Crystal & Symmetry & Case & Functional & Calculated E_gap [eV] & measured \\
\hline
GaTlCs2Cl3F3 & R3m & - & HSE06@PBE & 2.14 & - \\
W3MoS6Se2 & Imm2 & - & PBE+D3(BJ) & 0.81 & - \\
SiGe3 & P3m1 & - & r²SCAN & 0.57 & - \\
CrSBr & Pmmn & at 4 GPa & HSEsol & 1.47 & CrSBr (FeOCl-type layered, Pmmn) at ambient pressure: band gap 1.54 eV (scanning tunnelling spectroscopy) \\
Al3As2Sb & Imm2 & -1% uniaxial strain along [010] & HSE06@PBE & 1.68 & - \\
Ti2GeO6 & C222 & cell parameters taken from Ti2SnO6 & GLLB-SC & 5.40 & - \\
ordered Si1.5Ge0.5C & Imm2 & (001)-plane biaxial strain: -3%, cell clamped out of plane & r²SCAN & 0.00 & - \\
luzonite-type Ga0.75In0.25P & - & - & PBE0 & 2.78 & - \\
ordered Cd0.25Mg0.25Zn0.5Te & Pmm2 & +3% uniaxial strain parallel to [010] & HSE06@PBE & 1.75 & - \\
AlCuNi & I4mm & (100)-plane biaxial strain: +2%, cell clamped out of plane & PBEsol & 0.00 & - \\
CoIrSi2 & P4/mmm & - & r²SCAN & 0.00 & - \\
Ti2CN & P4/mmm & external pressure of 4 GPa & LAK & 0.00 & - \\